DFT results

PbFeC2O6 in R-3m by r2SCAN => volume 12 Å^3/atom
strontium zirconium titanium oxide (Sr$_{2}$ZrTiO$_{6}$) in P4mm by rigid-ion Morse (force field) (remark: doubtful) => volume 13 Å^3/atom
CuNCO in P2$_{1}$/m, +0.75% equibiaxial strain in (001) by HSE06+D3 => volume 15 Å^3/atom
In3GaBSb5 in R3m by PBEsol => volume 30 Å^3/atom
magnesium cadmium zinc sulfide (Mg$_{4}$CdZnS$_{6}$) in P2/m, 2 GPa by PBEsol => volume 17 Å^3/atom
C$_{16}$H$_{4}$F$_{6}$P$_{2}$Se$_{2}$ in P$\bar{1}$, 3 GPa by rVV10 => volume 11 Å^3/atom
fergusonite LuNbO4 in C2/c by MACE-MPA-0 (machine-learned potential) => volume 12 Å^3/atom
Ca2LaNbO6 in C2/m by PBEsol => volume 14 Å^3/atom
Ba2CdN2 in I4/mmm by PBEsol => volume 23 Å^3/atom
Hf3Rh5 in Pbam by HSE06 => volume 16 Å^3/atom; vs experimental value: volume 15.90 Å³/atom (diffraction)
intermetallic Cu$_{12}$Zn$_{3}$Sn in P4/mmm, 4 GPa by MACE-MPA-0 (machine-learned potential) => volume 13 Å^3/atom
GaAl3As4 in R3m, -2% biaxial strain in the (0001) plane by CHGNet 0.3.0 (machine-learned potential) => volume 23 Å^3/atom